Calculated properties

## Ga2InPAs2 (I-4m2)
PBE+D3(BJ) results
computed band gap: 0.47 eV

## Cr₂Tl (I4/mmm, No. 139), (100) facet, 6.1 Å film
DFT-PBEsol results
remark: doubtful
computed band gap: 0.00 eV

## fluorite-type strontium chloride
DFT-HSE06 results
computed band gap: 6.61 eV
experiment: band gap = 7.5 eV

## PdPtS₂Se₂ (P1̄, No. 2), isolated sheet, 2 layers
DFT (LDA) results
computed band gap: 0.78 eV

## Al₂CoMn, (110)-oriented slab, about 8 Å thick, with Ga for the outermost Al
DFT-PBE results
computed band gap: 0.00 eV

## ordered Sn₀.₂₅Si₀.₇₅ (P3m1, No. 156), (112̄0) facet, 6.0 Å film, hydrogen-capped
LAK results
computed band gap: 2.57 eV

## GeSi₃Sn₂ (Imm2, No. 44), (100) facet, 8.2 Å film, hydrogen-capped
revPBE results
computed band gap: 0.95 eV

## SnO₂ (tin dioxide) (Pbca, No. 61), (010) facet, 14.5 Å film
HSE03 results
computed band gap: 2.79 eV
experiment: SnO2 (phase not stated): band gap = 3.5 eV (approximate value, undoped n-type)

## β-germanium nitride (P6₃/m, No. 176), (0001) facet, 6.2 Å film
HSE06@PBE results
computed band gap: 2.11 eV

## PbSe₂Sn (R3̄m, No. 166), (112̄0) facet, 6.4 Å film
HSEsol results
computed band gap: 0.00 eV

## Pb₃S₂Se (P3̄m1, No. 164)
DFT-PBE results
computed band gap: 0.27 eV

## HfSSe (P3m1, No. 156), isolated sheet, 3 layers
HSE06@PBE results
computed band gap: 1.38 eV

## rock-salt LiCl (Fm-3m), (110) surface, 3.6 Å film
HSE06@PBE results
computed band gap: 6.47 eV
experiment: bulk LiCl (Fm-3m): band gap = 9.4 eV

## BiSSbTe₂ (R3m, No. 160), isolated sheet, 2 layers
r2SCAN+D3(BJ) results
computed band gap: 0.69 eV

## HfZrO4 (P21/m)
revPBE results
computed band gap: 4.14 eV

## GeSbTi (P4/nmm, No. 129), (100) facet, 5.5 Å film
DFT (LDA) results
computed band gap: 0.00 eV